Computed values

At the r2SCAN level, Sc5Ag [P4/mmm] shows a Sc-3d N(E_F) per eV per Sc atom of 0.83 and an Ag-4d N(E_F) per eV per Ag atom of 0.057. At the r2SCAN level, Nb4FeGe3 [I4/mcm] shows a mean net atomic charge of Nb from Bader analysis of 0.78 e, a mean net atomic charge of Fe from Bader analysis of 0.18 e and a mean net atomic charge of Ge from Bader analysis of -1.10 e. According to r2SCAN, AgScSnSe3 [Cmcm] has an energy separation between the two highest valence bands of 0.23 eV. According to r²SCAN+rVV10, K2SrPbBr6 [P21/c] has a Sr quadrupolar coupling magnitude of 5.61 MHz, a highest pure quadrupole resonance frequency of strontium of 0.893 MHz, a Pb-site V_zz of 3.01 ×10²¹ V/m² and an asymmetry parameter η of the Pb EFG tensor of 0.84. At the r²SCAN+U level, CaPu(BO3)2 [R-3] shows a formation energy from the elements of -3.15 eV per atom. According to r²SCAN+U, SrNiF5 [P212121] has a ⟨μ_spin(Ni)⟩ including induced moments of 1 Bohr magnetons. At the r2SCAN level, DyScO2Se [P21/m] shows an electron effective mass m_e* at 10° from c of 0.59 m₀, a m_n* at 10° to the bc-plane normal of 0.93 m₀ and a m_e* along b of 0.96 m₀. At the r2SCAN level, MgFe6P4 [P-6m2] shows a Fe 3d orbital occupancy per atom of 6.9, an occupied Fe 3d band center relative to the Fermi level of -2.74 eV, a P 3p orbital occupancy per atom of 3.9 and an occupied P 3p band center relative to the Fermi level of -5.23 eV. According to r2SCAN, YCo2GeSi [I4mm] has a reflectivity at 450 nm of 45 %, a reflectivity at 550 nm of 38 %, a reflectivity at 633 nm of 47 % and a reflectivity at 650 nm of 49 %. At the r2SCAN level, TlSbP2Se6 [P21] shows a band gap E_g neglecting spin-orbit coupling (r2SCAN) of 1.71 eV. As measured, it has a band gap of 1.68 eV (powder, diffuse reflectance). At the r2SCAN level, YPt3Si2 [C2/m] shows an Y 4d orbital occupancy per atom of 2.1, an occupied Y 4d band center relative to the Fermi level of -3.26 eV, a Pt 5d orbital occupancy per atom of 9.0, an occupied Pt 5d band center relative to the Fermi level of -4.29 eV, a Si 3p orbital occupancy per atom of 2.9 and an occupied Si 3p band center relative to the Fermi level of -4.58 eV. At the r2SCAN level, Y2Co3Al9 [Cmcm] shows a mean interband ε″ (800–2500 nm) of 18.